Calculated properties

| compound | symmetry | system | observed | theory | result |
|---|---|---|---|---|---|
| Gd2S2Te | P-3m1 | - | - | PET-OMat-S (machine-learned potential) | shear modulus (Hill average) 21.21 GPa; Young's modulus (Hill average) 56.47 GPa; elastic constant C11 81.31 GPa; elastic constant C12 46.83 GPa; elastic constant C13 41.92 GPa; elastic constant C33 77.74 GPa |
| SrPtSn2Ge | I4mm, #107 | - | - | PET-OMat-S (machine-learned potential) | shear modulus (Hill average) 19.35 GPa; Young's modulus (Hill average) 52.27 GPa; elastic constant C11 80.27 GPa; elastic constant C12 39.30 GPa; elastic constant C13 51.73 GPa; elastic constant C33 80.30 GPa |
| Nb10Ga7 | P-31m, #162 | - | - | PET-MAD-S 1.6 (machine-learned potential) | shear modulus (Hill average) 78.13 GPa; Young's modulus (Hill average) 199.1 GPa; elastic constant C11 276.5 GPa; elastic constant C12 103.0 GPa; elastic constant C13 75.62 GPa; elastic constant C33 262.2 GPa |
| PbGeAs2O8 | C2/m | on the lattice of BaGeAs2O8 | - | r²SCAN | shear modulus (Hill average) 39.32 GPa; Young's modulus (Hill average) 96.81 GPa; Poisson's ratio (Hill average) 0.231; longitudinal speed of sound in a polycrystal 4.521 km/s; transverse speed of sound in a polycrystal 2.674 km/s |
| Ru6Al5Si | Cmmm, #65 | - | - | SevenNet-l3i5 (machine-learned potential) | shear modulus (Hill average) 71.19 GPa; Young's modulus (Hill average) 192.5 GPa; Poisson's ratio (Hill average) 0.352; longitudinal speed of sound in a polycrystal 6.266 km/s; transverse speed of sound in a polycrystal 2.992 km/s; elastic Debye temperature 421.9 K |
| MgFePd6 | Cmmm, #65 | - | - | PET-OMat-S (machine-learned potential) | shear modulus (Hill average) 49.58 GPa; Young's modulus (Hill average) 132.2 GPa; highest zone-centre vibration of the computed cell 258.7 cm⁻¹; energy relative to the I4mm order 4.547 meV/atom; Poisson's ratio (Hill average) 0.333; longitudinal speed of sound in a polycrystal 4.478 km/s |
| CrN | I4/mmm, #139 | - | CrN (Fm-3m): Young's modulus = 400 GPa (298 K), Poisson's ratio = 0.22 (film) | PET-OMat-S (machine-learned potential) | shear modulus (Hill average) 135.2 GPa; Young's modulus (Hill average) 330.2 GPa; Poisson's ratio (Hill average) 0.221; longitudinal speed of sound in a polycrystal 7.783 km/s; transverse speed of sound in a polycrystal 4.658 km/s; elastic Debye temperature 743.4 K |
| Bi4SSe5 | C2/m, #12 | - | - | PET-OMat-S (machine-learned potential) | shear modulus (Hill average) 12.86 GPa; Young's modulus (Hill average) 31.84 GPa; Poisson's ratio (Hill average) 0.238; longitudinal speed of sound in a polycrystal 2.372 km/s; transverse speed of sound in a polycrystal 1.391 km/s; elastic Debye temperature 145.3 K |